We ran r²SCAN+U on NaFe2O3 (P21) and found that its heat of formation is -1.67 eV/atom.

We ran r²SCAN+U on LiFeO2 (C2/m) and found that its heat of formation is -1.92 eV/atom. In the lab, LiFeO2 (alloy, Fm-3m) shows a formation enthalpy of -750.7 kJ/mol, or -1.945 eV/atom (solution calorimetry).